## CrMoN2 [P-3m1], at 4 GPa
optB86b-vdW results
remark: doubtful
calculated band gap: 0.00 eV

## BiVO4 [P-4m2], on the lattice of BiTaO4
DFT (PBE) results
calculated band gap: 0.00 eV

## 1T-SnSe2 [P-3m1], -1.5% uniaxial strain along [1-100]
GW (G₀W₀@PBE) results
calculated band gap: 0.69 eV
observed: unstrained SnSe2 (1T layered hexagonal (trigonal), P-3m1): band gap = 1.0 eV (optical absorption)

## ordered Cd0.25Hg0.25Zn0.5Te [Cm]
HSE06@PBE results
calculated band gap: 1.05 eV

## rock salt lead selenide, +1.6% biaxial strain in the (110) plane, other dimensions held
DFT (PBE) results
calculated band gap: 0.28 eV
observed: unstrained PbSe (Fm-3m): band gap = 0.27 eV (approximate)

## ordered PbZnS1.75Se0.25 [Cm]
HSE06@PBE results
calculated band gap: 2.55 eV

## BiSb3SeTe5 [R3m], -1.5% uniaxial strain along [1-100]
PBE+D3 results
remark: doubtful: the gap is so narrow that the bands may be crossed or inverted
calculated band gap: 0.11 eV

## layered LiCoO2 [R-3m]
GW (G₀W₀@PBEsol) results
calculated band gap: 1.84 eV

## CuLi2Cl3 [P-3m1], at 3 GPa
WC results
calculated band gap: 2.92 eV

## LiTl2Bi3Se6 [C2/m], +1.5% biaxial strain in the (010) plane
HSE06@PBE results
calculated band gap: 0.82 eV

## indium bismuthide [P4/nmm], +2.4% uniaxial strain along [001]
DFT (PBEsol) results
calculated band gap: 0.00 eV

## NaAs [P212121], at 1 GPa
TPSS results
remark: doubtful: the cell may not be fully relaxed
calculated band gap: 0.74 eV